{"compound": "CsAlAsH", "space_group": "P3m1, trigonal", "system": "+1.6% biaxial strain parallel to (0001)", "method": "HSE", "cell volume per atom [Å3/atom]": 25.4}
{"compound": "PdNi2", "space_group": "C2/m", "method": "EAM (force field)", "cell volume per atom [Å3/atom]": 12.4}
{"compound": "L12 USn3", "method": "GGA-PBEsol", "remark": "not the ground state", "cell volume per atom [Å3/atom]": 23.4, "expt.": "volume = 24.49 Å³/atom (diffraction)"}
{"compound": "Ni2AsI", "space_group": "R3m", "system": "at 0.5 GPa", "method": "rev-vdW-DF2", "cell volume per atom [Å3/atom]": 19.8}
{"compound": "AgZrNO", "space_group": "P4/mmm, tetragonal", "method": "r²SCAN", "cell volume per atom [Å3/atom]": 12.3}
{"compound": "CuGeOS", "space_group": "P4/nmm, tetragonal", "method": "rev-vdW-DF2", "cell volume per atom [Å3/atom]": 17.9}
{"compound": "InGa3N3Sb", "space_group": "Cm, monoclinic", "system": "-1.2% biaxial strain parallel to (001)", "method": "GGA-PBEsol", "cell volume per atom [Å3/atom]": 18.3}
{"compound": "Ga2Al5P7", "space_group": "R3m", "method": "GGA-PBEsol", "cell volume per atom [Å3/atom]": 20.4}